Computed values

Task: estimate the DFT-PBEsol result for NiCu (space group Pmmn) (+1.5% biaxial strain in the (001) plane).
Answer: lattice parameter a 2.518 angstrom, b-axis lattice constant 4.138 angstrom, c 4.244 angstrom, mass density 9.181 g/cm^3, mean nearest-neighbour distance 2.444 angstrom and shortest Ni–neighbor distance in the first coordination shell 2.444 angstrom

Q: What does DFT-PBE give for Al₃Ge (space group P6₃/mmc) (on the lattice of Ga3Ge)?
A: The density of states within about 0.2 eV of the Fermi energy is 0.492 states/eV per atom.

Measurements on CsAu (Pm-3m) find an optical gap of 2.5 eV (strong excitonic absorption threshold, weaker absorption at lower energies, optical absorption).
Task: estimate the HSE06@PBE result for CsCl-type CsAu.
Answer: calculated bandgap 1.14 eV

Q: What does DFT-PBE give for MgSnGe₂Sb₄ (space group Cm) (+3% uniaxial strain along [010])?
A: The density of states within about 0.2 eV of the Fermi energy is 0.396 states/eV per atom and the axial stress under uniaxial loading (tensile positive) is 1.601 GPa.

Task: estimate the DFT-PBEsol result for CsCNO (space group Pnma).
Answer: directionally averaged hole effective mass (harmonic mean) 3.175 m_e

Q: What does PBE+U give for BaYCr₃O₇ (space group Cmm2)?
A: The lattice parameter a is 10.92 angstrom, the b-axis lattice constant is 11.52 angstrom and the c is 5.618 angstrom.

Task: estimate the DFT-PBEsol result for HfVO₄ (space group Cmmm) (+1.5% biaxial strain in the (001) plane).
Answer: maximum distance from V to its first-shell neighbors 1.958 angstrom and out-of-plane strain normal to (001) -1.190 %

Task: estimate the PET-OMat-S (machine-learned potential) result for Li₂BiSbO₆ (space group P4/m).
Answer: Voigt–Reuss–Hill shear modulus 57.82 GPa, VRH Young's modulus 148.9 GPa, elastic tensor component C11 170.6 GPa, elastic tensor component C12 127.6 GPa, elastic tensor component C13 31.51 GPa and elastic tensor component C33 333.7 GPa

Q: What does DFT-PBEsol give for Ru₂CoNiSi₈ (space group Cm) (-3% uniaxial strain along [001], other dimensions held)?
A: The density of states within about 0.4 eV of the Fermi energy is 0.284 states/eV per atom, the strain energy is 11.86 meV per atom and the axial stress under uniaxial loading (tensile positive) is -9.554 GPa.

Task: estimate the DFT-PBEsol result for MgZnGaAl₃O₈ (space group R3m) (-1.6% biaxial strain in the (0001) plane).
Answer: lattice parameter a 5.661 angstrom, c 14.39 angstrom, mass density 4.596 g/cm^3, mean nearest-neighbour distance 1.916 angstrom, shortest O–neighbor distance in the first coordination shell 1.903 angstrom and maximum distance from O to its first-shell neighbors 1.983 angstrom

Task: estimate the DFT-PBEsol result for GeTi₃O₈ (space group Immm).
Answer: volume per atom 10.2 Å³/atom

Q: What does DFT-PBEsol give for BaS₂ (space group C2/c) (+3% biaxial strain in the (001) plane)?
A: The low-frequency dielectric constant is 10.2.

Q: What does DFT-PBE give for K2PbSnBr6 (space group P4/mmm) (at 1 GPa)?
A: The lattice parameter a is 5.832 angstrom, the c is 11.66 angstrom, the mass density is 3.701 g/cm^3, the mean nearest-neighbour distance is 3.135 angstrom, the shortest Sn–neighbor distance in the first coordination shell is 2.875 angstrom and the maximum distance from Sn to its first-shell neighbors is 2.916 angstrom.

Task: estimate the DFT-PBEsol result for MgZnSe2 (space group P3m1) (+1.6% biaxial strain in the (0001) plane).
Answer: lowest optical phonon frequency at Γ (imaginary shown as negative) 51.83 cm^-1

Q: What does DFT-PBEsol give for ordered Hf₀.₇₅Zr₀.₂₅O₂ (space group P4̄m2) (+1.5% biaxial strain in the (100) plane)?
A: The calculated direct band gap is 4.290 eV.

Q: What does DFT-PBEsol give for SnWO₅ (space group Pmc2₁) (-1% uniaxial strain along [001])?
A: The volume per atom is 15.9 Å³/atom.

Q: What does DFT-r2SCAN give for Ni₂GaPO₆ (space group Cmcm)?
A: The highest spin moment of any atom is 1.710 Bohr magnetons.

Task: estimate the SevenNet-l3i5 (machine-learned potential) result for HfZr2TiN4 (space group C2).
Answer: volume per atom 11.6 Å³/atom

Task: estimate the DFT-PBE result for ferroelectric LiTaO₃ (space group R3c) (+1.5% uniaxial strain along [11-20]) (remark: doubtful).
Answer: directionally averaged hole effective mass (harmonic mean) 2.187 m_e

Task: estimate the PBE+U result for Rb2CrSi3O9 (space group P1).
Answer: highest spin moment of any atom 2.120 Bohr magnetons

Task: estimate the DFT (LDA) result for VWO₅ (space group Pmn2₁) (+2.4% biaxial strain in the (001) plane).
Answer: net spin moment 0.13 μ_B/atom

Task: estimate the DFT-r2SCAN result for MoZrTi₂Si₄ (space group Pmmm).
Answer: calculated bandgap 0.00 eV

Q: What does PW91 give for NaLiTaNbO₆ (space group R3)?
A: The electron band mass is 1.05 m_e.

Q: What does DFT-r2SCAN give for WVO₄ (space group Cmmm) (spins alternating (110) planes)?
A: The net spin moment is 0.00 μ_B/atom.

Q: What does MS2 give for PbCaCd2O4 (space group P4/mmm)?
A: The calculated bandgap is 0.00 eV.

Task: estimate the DFT-PBEsol result for PbHgF3 (space group R3c).
Answer: volume per atom 17.2 Å³/atom

Q: What does DFT-PBEsol give for HfZrCN (space group P4/mmm)?
A: The enthalpy of formation is -1.48 eV per atom.

Q: What does PBE+U give for BaTi2SnO6 (space group Fm-3m)?
A: The directionally averaged hole effective mass (harmonic mean) is 0.877 m_e.

Q: What does DFT (LDA) give for MoP (space group P6₃/mmc)?
A: The density of states within about 0.2 eV of the Fermi energy is 0.445 states/eV per atom and the mean carrier speed at the Fermi energy is 5.821 10⁵ m/s.

As measured, CaCu3Ti4O12 (Im-3) has a volume of 10.15 Å³/atom (diffraction).
Task: estimate the PET-OMat-S (machine-learned potential) result for CCTO (CaCu₃Ti₄O₁₂).
Answer: volume per atom 10.4 Å³/atom

Q: What does PBEsol+D3(BJ) give for Ga₅AlN₆ (space group P3m1) (-1% biaxial strain in the (0001) plane)?
A: The electron band mass is 0.20 m_e.

In experiments on unstrained HfO2 (monoclinic, P21/c), the smallest direct gap is 5.61 eV (powder, 300 K, diffuse reflectance).
Task: estimate the HSE06@PBE result for tetragonal HfO₂ (+1.5% shear strain between [100] and [001]).
Answer: calculated direct band gap 6.557 eV